Simulation summary

Calculations on orthorhombic Ca₄NiCu₃ in Pmm2, No. 25 with PET-OMat-S (machine-learned potential) (remark: without LO-TO splitting) yield a highest optical phonon frequency at Γ of 203 cm⁻¹. With HISS, we obtain for tetragonal Ca₃BeN₂O in P4/mmm, No. 123 a calculated E_g (direct) of 3.016 eV, a harmonic mean of the directional hole effective masses of 0.746 m_0, a Voigt–Reuss–Hill shear modulus of 51.52 GPa, a Young's modulus E in the Hill approximation of 132.4 GPa, an elastic stiffness coefficient c11 of 203.6 GPa and an elastic stiffness coefficient c12 of 40.80 GPa. Calculations on hexagonal PtAu₅ in P6̄2m, No. 189 with BEEF-vdW yield a calculated electronic band gap of 0.00 eV. With evGW0@r2SCAN, we obtain for triclinic Co₈P₈Te₅Se₃ in P1, No. 1 (-1% (001) biaxial strain) a calculated E_g (direct) of 1.302 eV. Calculations on MgHg3Se2Te2 in P3m1 with r2SCAN yield an atomic volume of 32.1 Å³ per atom. With PBEsol, we obtain for tetragonal La₂Ir₃CuIn₄ in P4̄m2, No. 115 an atomic volume of 21.3 Å³ per atom. Calculations on antiperovskite Ba3SnO in Pm-3m (+3.6% biaxial strain in the (110) plane) with PBE0-1/3 yield an atomic volume of 34.5 Å³ per atom. When unstrained Ba3SnO (Pm-3m) is measured, the volume is 32.34 Å³/atom (diffraction). With r2SCAN, we obtain for tetragonal YbNi₂As₂ in I4/mmm, No. 139 (+2% (100) biaxial strain) a ρ of 8.962 g cm⁻³, an average nearest-neighbor distance of 2.497 Å, a minimum first-shell coordination distance d_min of Ni of 2.339 Å, a longest Ni bond length in the first coordination shell of 2.355 Å and a strain component in the direction normal to (100) of -1.290 %. Calculations on orthorhombic Pb₄AgAuO₆ in Cmcm, No. 63 (P = 20 GPa) with r2SCAN yield a harmonic mean of the directional hole effective masses of 0.500 m_0. With PBEsol, we obtain for orthorhombic ZrAlGe in Cmcm, No. 63 an atomic volume of 17.9 Å³ per atom. With PET-OMat-S (machine-learned potential), we obtain for Sc7V2Te2 in Imm2 an E_form of -0.28 eV/atom. With r2SCAN, we obtain for LaNbO4 in I41/amd a calculated E_g (direct) of 4.766 eV. When LaNbO4 (monoclinic fergusonite, C2/c) is measured, the band gap is 4.35 eV (powder, UV-vis diffuse reflectance). Calculations on InGa3P4 in P3m1 with rev-vdW-DF2 yield a calculated electronic band gap of 0.78 eV. Calculations on trigonal ZrV₃S₅Te₃ in P3m1, No. 156 with r2SCAN+D3(BJ) yield an atomic volume of 21.2 Å³ per atom. With LDA, we obtain for an ultrathin sheet of Re₂MoS₆ a work function Φ of 4.32 eV. With LDA, we obtain for tetragonal Ba₂Pt₃HgSn₄ in P4̄m2, No. 115 an atomic volume of 23.8 Å³ per atom.